DFT results

Formula; Space group; System; Functional; Remark; Result; expt.
Cd2K2STe2; C2/m; -; DD-r²SCANH; -; "calculated widest band gap in the vicinity of the Fermi level 2.980 eV; calculated E_gap (HOMO-LUMO) 2.980 eV"; -
Bi2AgPt; P-3m1; -; GGA-PBEsol; -; "DOS near EF (about ±0.2 eV) 0.356 states/eV per atom; ⟨vF⟩ 7.704 10⁵ m/s"; -
GaCuU; P6_3/mmc; -; GGA-PBEsol; -; volume per atom 16.7 Å³/atom; -
BeNaP; P6_3/mmc; neutral Na antisite on the Be site (Na_Be), 54-atom simulation cell; AK13; -; "calculated widest band gap in the vicinity of the Fermi level 1.684 eV; calculated E_gap (HOMO-LUMO) 0.000 eV"; -
dialuminium titanium pentaoxide (Al2TiO5); Cmc2_1; Zn-on-Al substitution (Zn_Al) (site 1 of 2), 1 out of 12; r²SCAN; -; substitution energy 6.30 eV; -
ordered In0.125Al0.875As0.875Sb0.125; Cm; neutral Al antisite on the As site (Al_As) (site 1 of 7), pure-element reservoirs, 48-atom supercell; PET-OMat-S (machine-learned potential); -; defect formation energy 3.30 eV; -
CaNi4O8; R-3m; Au substituting for Ni (site 1 of 2), 1 in 8; HSE; -; "net spin magnetic moment per cell 5 μ_B; max. atomic spin moment ms 1.737 μ_B"; -
diniobium pentoxide (Nb2O5); C2/m; Ca-on-Nb substitution (Ca_Nb), 1 out of 8; GGA-PBEsol; doubtful; calculated widest band gap in the vicinity of the Fermi level 1.942 eV; undoped Nb2O5 (amorphous): band gap 3.4 eV
ZnBa2Si3; Fmmm; neutral Ba-site vacancy (V_Ba) (next to 8 Si and 4 Zn), 24-atom simulation cell; r²SCAN; -; "mean outward NN displacement Δr around the defect 0.042 Å; maximum host-atom displacement 0.118 Å"; -
roterbärite (BiPdCuSe3); -; -; GGA-PBEsol; -; volume per atom 21.9 Å³/atom; volume 22.66 Å³/atom (diffraction)
Y3C2; P-3m1; (11-20) surface, 7.2 Å film; GGA-PBEsol; -; E_vac − E_CBM 2.35 eV; -
PbLiRbCl6; P312; -; GGA-PBEsol; -; volume per atom 30.4 Å³/atom; -
BiAu3Na2RbSb; R3m; -; SevenNet-l3i5+D3(BJ) (machine-learned potential); -; E_form -0.36 eV/atom; -
Ni2Co5 (001) surface; C2/m; 10.8 Å thick film; r²SCAN; -; "avg. NN distance rNN 2.388 Å; slab thickness d between the centres of the outermost atoms 9.793 Å; shortest interatomic distance 2.303 Å"; -
Al5Rh4Ru (110) surface; P4/mmm; 8.4 Å thick film; r²SCAN; -; "avg. NN distance rNN 2.531 Å; slab thickness d between the centres of the outermost atoms 6.391 Å; shortest interatomic distance 2.485 Å"; -
Y5Sn3; I4/mcm; (100) surface, 11.9 Å film; GGA-PBEsol; -; vacuum work function 3.52 eV; -